Calculated properties

B2 PdCu [Pm-3m]
functional: HSE06 hybrid DFT
remark: doubtful: it includes the strain energy of another functional's geometry
formation energy: -0.21 eV per atom
lab value: formation enthalpy = -25.3 kJ/mol, or -0.131 eV/atom

Ca4TeSBr2 [P2/m]
functional: optPBE-vdW
formation energy: -1.78 eV per atom

Ti3MoNi2 [P4/mmm]
functional: PET-OMat-S (machine-learned potential)
formation energy: -0.31 eV per atom

BaRu2BGe2 [P4/mmm]
functional: SOGGA
formation energy: -0.43 eV per atom

Ta2P3 [P-6m2]
functional: optPBE-vdW
formation energy: -0.62 eV per atom

BaIr2Sb2 [I4/mmm]
functional: TM
formation energy: -0.49 eV per atom

K4SeS5 [Cm]
functional: r2SCAN+D4
remark: doubtful: it includes the strain energy of another functional's geometry
formation energy: -1.01 eV per atom

Rh3MgIn2 [P-3m1]
functional: GGA-PBEsol
formation energy: -0.52 eV per atom

Ta2NiAl3 [R-3m]
functional: RPA@r2SCAN
formation energy: -0.46 eV per atom

RbNa2Sc3S6 [Cm]
functional: PET-OMAD-S (machine-learned potential)
formation energy: -1.74 eV per atom

SrCu2O4 [I41/a]
functional: GGA-PBEsol
formation energy: -1.34 eV per atom

Zr2CoRh [P4/mmm]
functional: DFT-LDA
remark: doubtful: it includes the strain energy of another functional's geometry
formation energy: -0.51 eV per atom

Sc2PdSi2 [P4/mbm]
functional: MS0
formation energy: -0.89 eV per atom

CdBePH [P3m1]
functional: HSE06 hybrid DFT
formation energy: 0.04 eV per atom

RbMgAuTe2 [Cmme]
functional: r2SCAN meta-GGA
formation energy: -0.89 eV per atom

Cd2Sn2As2BiSb [C2]
functional: BEEF-vdW
remark: doubtful: it includes the strain energy of another functional's geometry
formation energy: -0.01 eV per atom